First-principles data

compound  space group  case  method  remark  result  lab value
Ta2ScLuO8  #3  Nb_Ta (site 1 of 2), on 1 of 4 sublattice sites  HSE06  doubtful  calculated widest gap near the Fermi level 1.983 eV; calculated gap between filled and empty levels 1.983 eV  -
Cu2ZnSnS4  I-4  Mn substituting for Cu (site 2 of 2), under -0.8% of biaxial strain in the (001) plane, 25% Mn  SCAN  -  net spin moment of the cell 4.094 μB; largest spin moment on one atom 4.123 μB  -
hexagonal La2O3 (001)  -  18.1 Å thick layer  HSE06  -  calculated band gap 5.3 eV  bulk La2O3 (P-3m1): band gap 5.4 eV (single crystal, optical absorption edge)
NiPdGe2 (010)  #26  12.0 Å thick layer  r²SCAN  -  mean distance to the nearest neighbour 2.400 Å; distance between the film's outermost nuclei 10.84 Å; shortest distance between two atoms 2.343 Å  -
WTa (010)  #65  9.3 Å thick layer  PBE  -  mean distance to the nearest neighbour 2.747 Å; distance between the film's outermost nuclei 6.975 Å; shortest distance between two atoms 2.703 Å  -
ordered Hf0.2Zr0.8  #187  V_Hf×, supercell of 40 atoms, under hafnium-rich conditions  WC  doubtful: it includes the strain energy of another functional's geometry  formation energy 2.7 eV  -
chalcopyrite InCuSe2 (110)  #122  10.2 Å thick layer  PET-OMAD-S (machine-learned potential)  -  surface energy 0.4 J/m2  -
PtPdGeSi  Pmn21  (100) surface, 7.2 Å film  PBE  -  mean distance to the nearest neighbour 2.432 Å; distance between the film's outermost nuclei 5.711 Å; shortest distance between two atoms 2.383 Å  -
beta-tin Si  I41/amd  neutral Si vacancy, 32-atom cell  PBE  -  density of states within about 0.4 eV of the Fermi level 0.367 states/eV per atom  -
AlInScN3  #156  -  PBE  -  lattice constant a 3.147 Å; lattice constant c 7.675 Å  -
Th3Ge2 (101)  #127  3.6 Å thick layer  r²SCAN  -  work function 3.5 eV  -
ordered WS1.75Se0.25  #6  Se_S× (site 5 of 7), vs. pure elements, 24 atoms/cell  PET-OMat-S+D3(BJ) (machine-learned potential)  -  formation energy 0.6 eV  -
Al2O3  -  (0001)-oriented slab, ca. 9 Å thick, outermost aluminum exchanged for indium  HSE06@PBE  -  ionization energy 5.8 eV  -
ordered Ge0.5Si0.5O2 (100)  #65  12.3 Å thick layer  PBE  -  calculated smallest direct gap 2.439 eV  -
ordered Cd0.5Hg0.5Br2  #12  2D form, 2 monolayers  PBE+D3(BJ)  -  electron affinity 4.9 eV  -
MgZnO2  Pmmn  (010) surface, 8.5 Å film  HSE06@PBE  -  calculated smallest direct gap 4.105 eV  MgZnO2 (alloy, P63mc): band gap 4.5 eV (film)